DFT results

trigonal ReSSe (P-3m1), two-dimensional crystal, 3-layer | PBEsol | computed VBM–CBM gap: 0.00 eV [experimental value: bulk ReSSe (alloy, P-1): optical gap 1.39 eV (exciton peak in optical absorption)]
orthorhombic Rh2Co4Ni (1 0 0) (Imm2), 6.5 Å thick layer | PBE | computed VBM–CBM gap: 0.00 eV
rock-salt BaS (Fm-3m), (110) surface, 6.7 Å film | PBE+D3(BJ) | computed VBM–CBM gap: 1.19 eV [experimental value: bulk BaS (rock salt, Fm-3m): band gap 3.8 eV]
monoclinic Na2Li2ScNbN4 (Pm) | HSE06 | computed VBM–CBM gap: 1.86 eV
cubic HfSiO4 (1 1 0) (F-43m), 5.8 Å thick layer | PBE0@PBE | computed VBM–CBM gap: 3.44 eV [experimental value: bulk HfSiO4 (amorphous): band gap 6.0 eV]
Nb6CN2 (P312) | PBEsol | computed VBM–CBM gap: 0.00 eV
tetragonal Zr2GeSiO8 (I-4) | TASK | computed VBM–CBM gap: 5.42 eV
CoNiB2 (Amm2), (010) surface, 4.4 Å film | PBE | computed VBM–CBM gap: 0.00 eV
trigonal Hg2ZnS2Se (P3m1) | PBEsol+D3(BJ) | computed VBM–CBM gap: 0.00 eV
LiMnPO4 (I-4), (100) surface, 12.1 Å film | PBEsol | computed VBM–CBM gap: 1.65 eV
rhombohedral Bi2SSeTe (R3m), two-dimensional crystal, 2-layer | HSE06@PBE | computed VBM–CBM gap: 1.28 eV
tetragonal SiGe3 (P-4m2) | HSE06 | computed VBM–CBM gap: 0.90 eV
CuPt-ordered GaInAs2 (11-20) (R3m), 8.3 Å thick layer | HSE06 | computed VBM–CBM gap: 1.70 eV [experimental value: Ga0.5In0.5As (alloy, F-43m): band gap 0.72 eV (polycrystal, 300 K, direct, n = 5e16 to 2.5e18 cm-3, photoconductivity)]
orthorhombic InGaSe2 (Pmn21), two-dimensional crystal, 1L | HSE06@PBE | computed VBM–CBM gap: 2.46 eV
orthorhombic WMoTe4 (Pmmn), two-dimensional crystal, 2-layer | PBE | computed VBM–CBM gap: 0.98 eV
rhombohedral BaTiO3 (R3m) | HSE06 | computed VBM–CBM gap: 3.74 eV [experimental value: BaTiO3 (tetragonal, P4mm): band gap 3.3 eV]
orthorhombic BN (Fmm2), two-dimensional crystal, 4-layer | HSE06@PBE | computed VBM–CBM gap: 4.93 eV [experimental value: BN (hexagonal, trilayer, P63/mmc): band gap 6.2 eV (few layers, doped, 3 layers, 4.7 K, scanning tunnelling spectroscopy)]
NbTi (Cmmm), (100) surface, 6.4 Å film | LDA | computed VBM–CBM gap: 0.00 eV
HfSnO4 (P21/m) | LDA | computed VBM–CBM gap: 2.84 eV
tetragonal HfZr2N3 (0 0 1) (I4/mmm), 20.6 Å thick layer | PBEsol | computed VBM–CBM gap: 0.00 eV
α-CsSnI3 (Pm-3m) | HSEsol | computed VBM–CBM gap: 0.82 eV
orthorhombic Ti3Cu2Al (0 1 0) (Pmmn), 16.7 Å thick layer | r²SCAN | computed VBM–CBM gap: 0.00 eV
rhombohedral In2GaAl2P5 (R3m) | PBEsol | computed VBM–CBM gap: 0.92 eV
monoclinic H4MgZnO4 (C2/m) | HSE06@PBE | computed VBM–CBM gap: 4.98 eV
SnSiO4 (C2), (100) surface, 10.0 Å film | PBE | computed VBM–CBM gap: 0.00 eV
monoclinic Si3GeC2O4 (C2), two-dimensional crystal, 1L | HSE06@PBE | computed VBM–CBM gap: 3.52 eV
Mg3P2 (P-3m1), (11-20) surface, 12.4 Å film | LAK | computed VBM–CBM gap: 1.65 eV [experimental value: bulk Mg3P2 (Ia-3): band gap 1.6 eV (approximate value)]
hydrophilite (CaCl2), (0 1 0) surface plane, 16.0 Å thick layer | HSE06@PBE | computed VBM–CBM gap: 6.85 eV [experimental value: bulk CaCl2 (Pnnm): band gap 10.5 eV (single crystal, XPS and quantum yield)]
orthorhombic Rb2Pd3Se4 (0 1 0) (Fddd), 11.3 Å thick layer | revPBE | computed VBM–CBM gap: 0.00 eV
BiAsSe2Te (R3m) | HSE06@PBE | computed VBM–CBM gap: 0.77 eV
trigonal CdZnSe2 (11-20) (P3m1), 10.3 Å thick layer | HSE06@PBE | computed VBM–CBM gap: 2.39 eV [experimental value: bulk CdZnSe2 (alloy, F-43m): band gap 2.1 eV (experimental value quoted from Adachi's 2009 compilation)]
trigonal CdHgS2 (11-20) (P3m1), 8.3 Å thick layer | HSE06@PBE | computed VBM–CBM gap: 2.24 eV